Computed values

crystal; symmetry; system; method; remark; highest zone-center phonon [cm-1]; lab value
chalcopyrite MgSiN2; -; -; DFT (PBEsol); without LO-TO splitting; 866; MgSiN2 (wurtzite-derived orthorhombic, Pna21): highest zone-centre phonon = 1026 cm⁻¹ (powder, Raman)
Nb2TaMoP4; P-6m2; -; MACE-MPA-0 (machine-learned potential); without LO-TO splitting; 287; -
HfPtS4; P2/m; -3% uniaxial strain along [001]; MACE-MPA-0+D3(BJ) (machine-learned potential); without LO-TO splitting; 346; -
BaAl4; I4/mmm; +1.5% biaxial strain parallel to (001); PBE+D3; without LO-TO splitting; 324; -
MoRu; P4/mmm; -; DFT (PBEsol); without LO-TO splitting; 214; -
ordered InTe0.5Se0.5; -; atomically thin sheet, both in-plane lattice constants changed by -1%; PET-OMat-S (machine-learned potential); without LO-TO splitting; 205; -
ordered TiS0.5Se1.5; P3m1; -; GFN1-xTB (tight binding); "doubtful: it relaxed to a cell whose proportions differ from the given one's by over 8%; without LO-TO splitting"; 301; -
ScAl3C3; P63/mmc; uniaxial strain ε = +0.5% along [0001]; CHGNet 0.3.0 (machine-learned potential); without LO-TO splitting; 689; -
Pt2Pd3Ge2Sn3; P3m1; -; PET-OMat-S (machine-learned potential); without LO-TO splitting; 194; -
AlNbC2; P63mc; lattice fixed to that of GaNbC2; DFT (PBEsol); "doubtful; without LO-TO splitting"; 776; -
ordered Hg0.5Cd0.5S0.5Te0.5; P3m1; lattice fixed to that of HgZnSTe; MACE-MPA-0 (machine-learned potential); without LO-TO splitting; 260; -
ordered AlP0.25As0.75; R3m; -; PET-OMAD-S (machine-learned potential); without LO-TO splitting; 430; -
InBSb2; R3m; -; PET-MAD-S 1.6 (machine-learned potential); without LO-TO splitting; 543; -
zinc-blende SiGe; F-43m; at 1 GPa; revTPSS; without LO-TO splitting; 414; Si0.5Ge0.5 (diamond-type random alloy, Fd-3m): highest zone-centre phonon = 490 cm⁻¹ (film, 300 K, Raman scattering)
Mg4Bi2O9; P-3c1; -; PET-MAD-S 1.6 (machine-learned potential); without LO-TO splitting; 651; -
ordered In0.5Ga0.5P0.5Sb0.5; P3m1; (0001)-plane biaxial strain: +2%, cell clamped out of plane; DFT (PBE); without LO-TO splitting; 285; -
BaSr2Ti3O9; P-3m1; +0.75% biaxial strain parallel to (0001); DFT (PBEsol); without LO-TO splitting; 782; -
Zr2PtNiSn2; R3m; -; MACE-MPA-0 (machine-learned potential); without LO-TO splitting; 211; -
tetragonal HfO2; -; (001)-plane biaxial strain: +4.5%, cell clamped out of plane; DFT (PBEsol); without LO-TO splitting; 615; unstrained HfO2 (P21/c): highest zone-centre phonon = 773 cm⁻¹ (Raman scattering)
B3PAs2; Imm2; (100)-plane biaxial strain: +2.4%, cell clamped out of plane; DFT (PBEsol); without LO-TO splitting; 722; -
CsCl-type RuTi; -; -; DFT (r2SCAN); without LO-TO splitting; 234; -
ZrMoN2; R-3m; -; DFT (PBE); without LO-TO splitting; 527; -
LaPd5; P6/mmm; -; PET-OMAD-S (machine-learned potential); without LO-TO splitting; 256; -
HfPtSi; F-43m; lattice fixed to that of HfNiSi; SevenNet-l3i5 (machine-learned potential); without LO-TO splitting; 337; -